Simulation summary

compound & space group & system & method & remark & result & experimental value \\
\hline
antifluorite Li$_2$Se & Fm$\bar{3}$m, cubic & - & r2SCAN meta-GGA & - & volume 18 Å³ per atom & volume = 18.05 Å³/atom (diffraction) \\
β-LiAg(110) surface & Pm$\bar{3}$m, cubic & 8.9 Å film & PW91 & - & density of states within about 0.2 eV of the Fermi level 0.308 states/eV per atom & - \\
defect chalcopyrite HgIn$_2$Te$_4$ & - & neutral vacancy on the In sublattice (V$_{In}$) (site 1 of 2), 35-atom cell & DFT (PBEsol) & - & net spin moment of the cell 1 μB; largest spin moment on one atom 0.111 μB & - \\
Pt$_3$PdGeSi$_3$ & Pm, monoclinic & - & r2SCAN+rVV10 & - & density of states within about 0.4 eV of the Fermi level 0.256 states/eV per atom & - \\
Cu3Al & Pmmn & (001) surface, 13.7 Å film & DFT (PBEsol) & - & work function 4.5 eV & - \\
ordered Hf$_{0.5}$Ti$_{0.5}$O$_2$(100) surface & C2/m, monoclinic & 10.0 Å film & DFT (PBEsol) & - & mean distance to the nearest neighbour 1.963 Å; distance between the film's outermost nuclei 8.867 Å; shortest distance between two atoms 1.908 Å & - \\
SnSSe & Cm & Bi substituting for Sn (next to 3 S and 3 Se), 8.33% Bi & PBE+D3(BJ) & - & lattice constant a 13.06 Å; lattice constant b 7.538 Å; lattice constant c 5.879 Å; mean distance from the doped site to its 6 nearest neighbours 2.800 Å; change in volume per atom 0.146 % & - \\
GeBi$_2$Se$_2$Te$_2$ & R3m, rhombohedral & nanosheet, 2 layers & DFT-LDA & doubtful: the k-points may have missed a band edge, or a crossing of bands & ionization energy 5.3 eV & - \\